Calculations on lanthanum(III) molybdate (La2Mo3O12) (#113) with HSE06 yield an electronic contribution to the dielectric constant of 3.01, an optical refractive index of 1.73, a birefringence Δn of 0.044, a normal-incidence reflectance below the band gap of 0.072 and a high-frequency polarizability α∞ of 30.9 Å³ per formula unit. Calculations on Sr3Al2O6 (I4/mmm) with r2SCAN yield an electronic contribution to the dielectric constant of 3.41, an ε0 − ε∞ of 8.86, an optical refractive index of 1.85, a birefringence Δn of 0.014, a normal-incidence reflectance below the band gap of 0.088 and a high-frequency polarizability α∞ of 15.1 Å³ per formula unit. In experiments on Sr3Al2O6 (Pa-3), the refractive index is 1.728 (powder, at 589 nm, grain immersion). Calculations on t-barium tetrafluorostannate with HSE06 yield an electronic contribution to the dielectric constant of 3.00, an optical refractive index of 1.73, a birefringence Δn of 0.101, a normal-incidence reflectance below the band gap of 0.072 and a high-frequency polarizability α∞ of 9.59 Å³ per formula unit. With r2SCAN, we obtain for MgCd4O5 (I-4) an electronic contribution to the dielectric constant of 5.23, an ε0 − ε∞ of 4.66, an optical refractive index of 2.29, a birefringence Δn of 0.014, a normal-incidence reflectance below the band gap of 0.153 and a high-frequency polarizability α∞ of 21.3 Å³ per formula unit. Calculations on MnN4H8Cl2 (C2/m) with r2SCAN+rVV10 and HSE06 yield an electronic contribution to the dielectric constant of 2.87, an ε0 − ε∞ of 2.84, an optical refractive index of 1.69, a birefringence Δn of 0.094, a normal-incidence reflectance below the band gap of 0.066 and a high-frequency polarizability α∞ of 13.2 Å³ per formula unit. Calculations on Sr3HfV2O9 (#5) with HSE06 yield an electronic contribution to the dielectric constant of 4.90, an optical refractive index of 2.21, a birefringence Δn of 0.043, a normal-incidence reflectance below the band gap of 0.143 and a high-frequency polarizability α∞ of 24.9 Å³ per formula unit. With r2SCAN and r2SCAN+rVV10, we obtain for Ag2Ga2Te3S (#5) an electronic contribution to the dielectric constant of 8.99, an ε0 − ε∞ of 2.62, an optical refractive index of 3.00, a birefringence Δn of 0.031, a normal-incidence reflectance below the band gap of 0.250 and a high-frequency polarizability α∞ of 38.3 Å³ per formula unit. Calculations on (O2)ZrF5 (Cmmm) with HSE06 yield an electronic contribution to the dielectric constant of 3.87, an optical refractive index of 1.97, a birefringence Δn of 0.956, a normal-incidence reflectance below the band gap of 0.106 and a high-frequency polarizability α∞ of 13.0 Å³ per formula unit.